DFT results

| compound | symmetry | system | method | result | lab value |
|---|---|---|---|---|---|
| C5Ta4V | R-3m | point defect P_C (site 1 of 3), with 6.67% phosphorus | DFT-PBE | electronic density of states near the Fermi level (within about 0.4 eV) 0.408 states/eV per atom | - |
| CoFe2O4 (cobalt ferrite) | Fd-3m | - | DFT-PBE | electronic density of states near the Fermi level (within about 0.4 eV) 0.750 states/eV per atom; spin polarisation near the Fermi level -94.76 %; maximum spin magnetic moment on a single atom 2.289 Bohr magnetons | - |
| Ba2Hg3O14Pd7 | C2/m | neutral point defect V_O (site 5 of 5), cell size N_atoms = 26 | PW91 | electronic density of states near the Fermi level (within about 0.4 eV) 0.245 states/eV per atom | - |
| NiSb2Sn | R3m | point defect Fe_Ni, 1 out of 7 | TPSS | electronic density of states near the Fermi level (within about 0.4 eV) 0.569 states/eV per atom | - |
| beta-brass (CuZn) | Pm-3m | - | PW91 | electronic density of states near the Fermi level (within about 0.4 eV) 0.239 states/eV per atom | - |
| BaMn2As2 | I4/mmm | - | DFT-r2SCAN | electronic density of states near the Fermi level (within about 0.4 eV) 0.077 states/eV per atom; maximum spin magnetic moment on a single atom 3.780 Bohr magnetons | ordered moment = 3.88 μB (tetragonal ThCr2Si2-type, for Mn, 10 K, neutron powder diffraction) |
| AlB4N3P2 | Cm | - | DFT-PBE | electronic density of states near the Fermi level (within about 0.4 eV) 0.133 states/eV per atom | - |
| Pt3Ga | R-3m | - | DFT-r2SCAN | electronic density of states near the Fermi level (within about 0.4 eV) 0.548 states/eV per atom | - |